DFT results

- tetragonal niobium monoselenide [P4/nmm]: SevenNet-0 (machine-learned potential) (remark: doubtful: it relaxed to a cell whose proportions differ from the given one's by over 8%) mean atomic volume 21.5 A^3/atom
- orthorhombic Hf2TaCoSi4 [Pmm2]: MACE-MPA-0 (machine-learned potential) mean atomic volume 15.5 A^3/atom
- tetragonal Li2BaCrO4 [I-42m], 90° spin spiral: hybrid DFT (HSE06) largest atomic spin magnetic moment 1.866 μ_B, energy relative to the ferromagnetically initialized state 0.678 meV per Cr atom
- orthorhombic gold [Cmcm]: SCAN mean atomic volume 17.1 A^3/atom [experiment: Au (Fm-3m): volume 16.96 Å³/atom (diffraction)]
- rhombohedral MnAlBSnO6 [R3], at the lattice parameters of HgAlBSnO6: hybrid DFT (HSE06) (remark: doubtful: a control may not isolate what it is meant to, or may not be quite as described) theoretical Eg 3.12 eV
- tetragonal Sr2ZrTiO6 [P4/mmm], at the lattice parameters of Ca2ZrTiO6: revTPSS (remark: doubtful) electron effective mass 0.65 m0
- tetragonal MnNi2Co [I4/mmm]: DFT-PBEsol lowest zone-center optical phonon frequency (negative if imaginary) 192.4 1/cm
- karrooite (magnesium dititanate) [Cmcm], [010]–[100] shear strain: +1.8%: DFT (r2SCAN) average nearest-neighbour interatomic distance 1.890 Å, shortest center-to-vertex distance in the O coordination polyhedron 1.811 Å, maximum distance from O to its first-shell neighbors 2.195 Å
- hexagonal Hf6Sn2As [P-62m]: MGGAC DOS near EF (about ±0.2 eV) 0.332 states/eV per atom
- orthorhombic BeSiSb2 [Amm2]: MS1 mean atomic volume 24.7 A^3/atom
- triclinic C8H7ClO2Ru [P-1]: rVV10 (remark: doubtful) hole effective mass (harmonic mean over directions) 6.849 m0
- tetragonal Cs2Sc2As2O [I4/mmm]: rev-vdW-DF2 mean atomic volume 26.2 A^3/atom
- monoclinic Ce3LuTe2SeS [Pm]: DFT-PBEsol theoretical Eg 0.00 eV
- monoclinic NaSr2Fe2N3 [C2/c]: DFT-PBEsol mean atomic volume 15.6 A^3/atom
- monoclinic Mg2Al [C2/c]: SevenNet-l3i5 (machine-learned potential) mean atomic volume 20.4 A^3/atom
- L12 FePt3 [Pm-3m], -1.6% biaxial strain in the (001) plane: MEAM (force field) (remark: not the ground state) mean atomic volume 14.1 A^3/atom [experiment: unstrained FePt3 (Pm-3m): volume 14.42 Å³/atom (diffraction)]